Q: What does HSE06@PBE give for CsHSO4 in No. 14 ((100) in-plane biaxial strain of -0.5%)?
A: The calculated smallest direct gap is 7.211 eV.

Task: estimate the PBEsol result for CeNiSn in No. 194 (1 GPa) (remark: doubtful: the gap is so narrow that the bands may be crossed or inverted).
Answer: calculated smallest direct gap 0.117 eV

Task: estimate the PBE result for zinc-blende CuBr ((111) in-plane biaxial strain of +2%).
Answer: calculated smallest direct gap 0.372 eV
Experiment gives unstrained CuBr (F-43m) a band gap of 2.94 eV (298 K).

Q: What does HSEsol give for ScPbSe2I in No. 119?
A: The calculated smallest direct gap is 1.610 eV.

Task: estimate the HSE06@PBE result for Cs2AgGaCl6 in P-3m1 (+1.6% uniaxial strain along [0001]).
Answer: calculated smallest direct gap 3.912 eV

Q: What does PBEsol give for ordered In0.4Ga0.6As in No. 160 (+3% (0001) biaxial strain, out-of-plane dimension fixed) (remark: doubtful: the gap is so narrow that the bands may be crossed or inverted)?
A: The calculated smallest direct gap is 0.026 eV.
Experiment gives In0.4Ga0.6As (alloy, F-43m) a band gap of 0.9 eV (polycrystal, direct, n-type, extrapolated to 0 K, optical absorption).

Q: What does BLYP+D3 give for ZnTe (+2.4% (001) biaxial strain, out-of-plane dimension fixed)?
A: The calculated smallest direct gap is 0.780 eV.
In experiments on unstrained ZnTe (F-43m), the band gap is 2.26 eV.

Task: estimate the HSE06@PBE result for ordered InP0.75As0.25 in No. 38 (uniaxial strain ∥ [001]: +2%, transverse dimensions constant).
Answer: calculated smallest direct gap 0.897 eV